DFT results

According to r²SCAN50, Al4 As1 P2 Sb1 in R3m (+3% biaxial strain in the (0001) plane, other dimensions held) has a calculated lowest direct bandgap of 3.443 eV.
According to r²SCAN+rVV10+SOC, Bi1 Cl1 Se1 in Pmmn has a calculated lowest direct bandgap of 1.223 eV.
At the GW (G0W0@r²SCAN) level, F6 Pd1 Sr1 in Fm3̄m (on the lattice of CaPdF6) shows a calculated lowest direct bandgap of 6.769 eV.
When unstrained BeSe (zincblende, F-43m) is measured, the smallest direct gap is 5.5 eV (direct gap at zone centre). At the CAM-B3LYP level, zinc blende BeSe in F4̄3m (-1.2% biaxial strain in the (111) plane) shows a calculated lowest direct bandgap of 8.539 eV, an E_strained − E_unstrained of 4.159 meV per atom and a mean in-plane stress σ∥ (positive = tensile) of -2.582 GPa.
At the B1WC level, Hf1 Mg1 N4 Ti1 Zn1 in P2/m shows a calculated lowest direct bandgap of 1.950 eV.
According to DD-PBE0, K2 Li1 Na1 S2 in P4̄m2 has a calculated lowest direct bandgap of 4.854 eV.
Experimentally, unstrained Cu2SiS3 (Cc) has a band gap of 2.56 eV (powder). According to WC, Cu2SiS3 in Cmc21 (+2% uniaxial strain along [100]) has a calculated lowest direct bandgap of 1.426 eV.
Experiment gives PbSe (Fm-3m) a smallest direct gap of 0.29 eV (rocksalt, 300 K). At the optB88-vdW level, clausthalite (PbSe) shows a calculated lowest direct bandgap of 0.439 eV.
According to HSE03, KLi6PO6 in R-3m has a calculated lowest direct bandgap of 5.604 eV.
According to PBEsol, Be3 S5 Se3 Zn5 in P3m1 has a calculated lowest direct bandgap of 1.646 eV.
Experimentally, unstrained AlAs (cubic, F-43m) has a smallest direct gap of 2.95 eV. According to r2SCAN, wurtzite AlAs (-3.6% uniaxial strain along [0001], other dimensions held) has a calculated lowest direct bandgap of 1.941 eV.
According to B3PW91, Al2 Ga1 N4 Sc1 in Cmmm has a calculated lowest direct bandgap of 3.903 eV.